Simulation summary

[rVV10] Zr4Te3Se5 (space group Cm): density of states within about 0.4 eV of the Fermi level = 0.231 states/eV per atom, shear modulus (Hill average) = 19.23 GPa, Young's modulus (Hill average) = 47.71 GPa, highest zone-centre vibration of the computed cell = 230.6 cm⁻¹, energy of mixing from ZrTe2 and ZrSe2 in the P-3m1 structure = 10.45 meV/atom, Poisson's ratio (Hill average) = 0.240
[WC] L12 FePd3, at 5 GPa: density of states within about 0.2 eV of the Fermi level = 0.925 states/eV per atom, mean Fermi velocity = 2.963 10⁵ m/s, spin polarisation near the Fermi level = -49.16 %, largest spin moment on one atom = 3.300 μB; vs observed: FePd3 (Pm-3m) at ambient pressure: ordered moment = 2.86 μB (for Fe, ordered alloy, neutron diffraction)
[r2SCAN meta-GGA] NbAsS (space group Immm), -1.5% uniaxial strain along [001]: volume = 17.6 Å³/atom
[r2SCAN meta-GGA] ordered Ba0.5Ca0.5Te (space group R3m): calculated band gap = 1.93 eV
[DFT (PBEsol)] Sr2AsBr (space group R-3m): volume = 31.9 Å³/atom
[PET-MAD-S 1.6 (machine-learned potential)] In2Ga2N3Sb (space group Amm2): lowest optical phonon at the zone centre (negative if imaginary) = 58.24 cm⁻¹
[PBEsol+D3(BJ)] MgGa4As4Se (space group R3m): calculated smallest direct gap = 0.519 eV
[r2SCAN+D3(BJ)] Ca3SnF2 (calcium tin fluoride) (space group Cmcm) (remark: doubtful): mean electron mass = 0.66 m_e
[DFT (PBEsol)] Tl2PbI4 (thallium lead iodide) (space group C2/m): energy of formation = -0.77 eV/atom
[DFT (PBEsol)] Pb2OFBr (space group Cmme): highest zone-centre vibration of the computed cell = 436.2 cm⁻¹
[optPBE-vdW] Pt-Cu-In compound Pt2CuIn (space group Cmmm): density of states within about 0.2 eV of the Fermi level = 0.302 states/eV per atom, mean Fermi velocity = 7.948 10⁵ m/s, Drude plasma energy (mean over directions) = 5.836 eV, resistivity times mean free path, ρλ (mean over directions) = 12.38 10⁻¹⁶ Ω m²
[LAK] Ti-Pt-Ni-Zn compound TiPtNiZn (space group I-4m2) (remark: doubtful: it includes the strain energy of another functional's geometry): energy of formation = -0.63 eV/atom
[HSE06 hybrid DFT] L12 Fe3Ge, -1.6% biaxial strain in the (001) plane: volume = 12.8 Å³/atom; vs observed: unstrained Fe3Ge (P63/mmc): volume = 12.21 Å³/atom (diffraction)
[MS0] CsRb2GaF6 (space group P-1) (remark: doubtful: it includes the strain energy of another functional's geometry): energy of mixing from Rb3GaF6 and Cs3GaF6 in the P-1 structure = 18.63 meV/atom
[MACE-MPA-0 (machine-learned potential)] Hf2PdAg (space group P4/mmm): shear modulus (Hill average) = 25.49 GPa, Young's modulus (Hill average) = 71.59 GPa, elastic constant C11 = 142.6 GPa, elastic constant C12 = 104.3 GPa, elastic constant C13 = 124.8 GPa, elastic constant C33 = 142.8 GPa
[HSE06 hybrid DFT] Sn3Mg3Se5Te (space group P3m1): mean electron mass = 0.60 m_e